{"formula": "trigonal Te", "sg": "P3121", "xc": "PET-MAD-S 1.6+D3(BJ) (machine-learned potential)", "remark": "without LO-TO splitting", "highest zone-center phonon frequency [cm⁻¹]": 136, "measured": "highest zone-centre phonon = 140 cm⁻¹ (trigonal, 300 K, Raman scattering)"}
{"formula": "InTe (indium monotelluride)", "sg": "C2/m", "case": "-3% (001) biaxial strain", "xc": "PBE+D3(BJ)", "remark": "without LO-TO splitting", "highest zone-center phonon frequency [cm⁻¹]": 195}
{"formula": "HgTe (mercury telluride)", "sg": "F-43m", "xc": "GGA-PBEsol", "remark": "without LO-TO splitting", "highest zone-center phonon frequency [cm⁻¹]": 110, "measured": "HgTe (zinc blende, F-43m): highest zone-centre phonon = 116 cm⁻¹ (film, 1.5 K, resonant Raman scattering)"}
{"formula": "HgZnTe2", "sg": "P3m1", "xc": "SevenNet-l3i5 (machine-learned potential)", "remark": "without LO-TO splitting", "highest zone-center phonon frequency [cm⁻¹]": 149}
{"formula": "rock-salt TiC", "sg": "Fm-3m", "xc": "GGA-PBEsol", "remark": "without LO-TO splitting", "highest zone-center phonon frequency [cm⁻¹]": 542}
{"formula": "SnSi7C8", "sg": "P3m1", "xc": "GFN1-xTB (tight binding)", "remark": "without LO-TO splitting", "highest zone-center phonon frequency [cm⁻¹]": 870}
{"formula": "WSe2 (tungsten diselenide)", "case": "sheet", "xc": "r²SCAN", "remark": "without LO-TO splitting", "highest zone-center phonon frequency [cm⁻¹]": 307}
{"formula": "B1 magnesium oxide", "xc": "GGA-PBE", "remark": "without LO-TO splitting", "highest zone-center phonon frequency [cm⁻¹]": 373, "measured": "highest zone-centre phonon = 401 cm⁻¹ (rocksalt, powder, IR absorption)"}
{"formula": "Cu3NbS2O2", "sg": "Cmm2", "xc": "GGA-PBEsol", "remark": "without LO-TO splitting", "highest zone-center phonon frequency [cm⁻¹]": 735}
{"formula": "BiMn2ScO6", "sg": "R3", "xc": "CHGNet 0.3.0 (machine-learned potential)", "remark": "without LO-TO splitting", "highest zone-center phonon frequency [cm⁻¹]": 492}
{"formula": "Cd2ZnCl6", "case": "sheet, +1.2% biaxial strain in its plane", "xc": "LDA", "remark": "without LO-TO splitting", "highest zone-center phonon frequency [cm⁻¹]": 249}
{"formula": "HfNiSi", "sg": "F-43m", "xc": "LDA", "remark": "without LO-TO splitting", "highest zone-center phonon frequency [cm⁻¹]": 322}
{"formula": "Mo2SSe2Te", "sg": "P3m1", "case": "at 2 GPa", "xc": "PBE+D3(BJ)", "remark": "without LO-TO splitting", "highest zone-center phonon frequency [cm⁻¹]": 430}
{"formula": "PbAlSiH", "sg": "P3m1", "xc": "vdW-DF-cx", "remark": "without LO-TO splitting", "highest zone-center phonon frequency [cm⁻¹]": 1302}
{"formula": "TiRuNi2Si8", "sg": "Cmmm", "xc": "PET-OMat-S (machine-learned potential)", "remark": "without LO-TO splitting", "highest zone-center phonon frequency [cm⁻¹]": 380}
{"formula": "LiRuZn2", "sg": "Fm-3m", "xc": "GGA-PBE", "remark": "without LO-TO splitting", "highest zone-center phonon frequency [cm⁻¹]": 387}
{"formula": "CsCl-type cobalt monosilicide", "xc": "PET-OMat-S (machine-learned potential)", "remark": "without LO-TO splitting", "highest zone-center phonon frequency [cm⁻¹]": 265, "measured": "CoSi (P213): highest zone-centre phonon = 420 cm⁻¹ (single crystal, infrared reflectivity)"}
{"formula": "Sn2ZrGeO8", "sg": "Pmm2", "xc": "SevenNet-0 (machine-learned potential)", "remark": "without LO-TO splitting", "highest zone-center phonon frequency [cm⁻¹]": 712}
{"formula": "ZnCd3Se4", "sg": "I-42m", "case": "-0.8% uniaxial strain along [110]", "xc": "PBE+D3(BJ)", "remark": "without LO-TO splitting", "highest zone-center phonon frequency [cm⁻¹]": 196}
{"formula": "Mg3ZnO4", "sg": "Pm-3m", "case": "+1.6% (001) biaxial strain", "xc": "GGA-PBE", "remark": "without LO-TO splitting", "highest zone-center phonon frequency [cm⁻¹]": 520}
{"formula": "WCrO6", "sg": "P42_12", "xc": "PET-MAD-S 1.6 (machine-learned potential)", "remark": "without LO-TO splitting", "highest zone-center phonon frequency [cm⁻¹]": 1078}
{"formula": "SnGe7Si2", "sg": "R3m", "xc": "GFN1-xTB (tight binding)", "remark": "without LO-TO splitting", "highest zone-center phonon frequency [cm⁻¹]": 315}
{"formula": "HfZrTi2S8", "sg": "P3m1", "xc": "PET-MAD-S 1.6+D3(BJ) (machine-learned potential)", "remark": "without LO-TO splitting", "highest zone-center phonon frequency [cm⁻¹]": 379}
{"formula": "β-SbO2", "sg": "C2/c", "case": "-3% uniaxial strain along [100]", "xc": "GGA-PBEsol", "remark": "without LO-TO splitting", "highest zone-center phonon frequency [cm⁻¹]": 761}
{"formula": "Y2ZnSe4 spinel", "xc": "GGA-PBE", "remark": "without LO-TO splitting", "highest zone-center phonon frequency [cm⁻¹]": 229}
{"formula": "Ga6P4SbAs", "sg": "Cm", "case": "on the lattice of In6P4SbAs", "xc": "r²SCAN", "remark": "without LO-TO splitting", "highest zone-center phonon frequency [cm⁻¹]": 276}
{"formula": "MoS2 (molybdenum disulfide)", "case": "sheet", "xc": "Stillinger-Weber (force field)", "remark": "without LO-TO splitting", "highest zone-center phonon frequency [cm⁻¹]": 506}
{"formula": "CaMgSi (calcium magnesium silicide)", "sg": "Pnma", "case": "ε_[001] = +2.4%, uniaxial", "xc": "PET-OMat-S+D3(BJ) (machine-learned potential)", "remark": "without LO-TO splitting", "highest zone-center phonon frequency [cm⁻¹]": 299}
{"formula": "K2SiBrI5", "sg": "I4mm", "xc": "GGA-PBEsol", "remark": "without LO-TO splitting", "highest zone-center phonon frequency [cm⁻¹]": 323}
{"formula": "In4SiO8", "sg": "C2/m", "xc": "MACE-MPA-0 (machine-learned potential)", "remark": "without LO-TO splitting", "highest zone-center phonon frequency [cm⁻¹]": 847}
{"formula": "Mg3SSeTe", "sg": "Imm2", "xc": "GGA-PBEsol", "remark": "without LO-TO splitting", "highest zone-center phonon frequency [cm⁻¹]": 328}
{"formula": "HfZr4VN6", "sg": "Pm", "xc": "MACE-MPA-0 (machine-learned potential)", "remark": "without LO-TO splitting", "highest zone-center phonon frequency [cm⁻¹]": 509}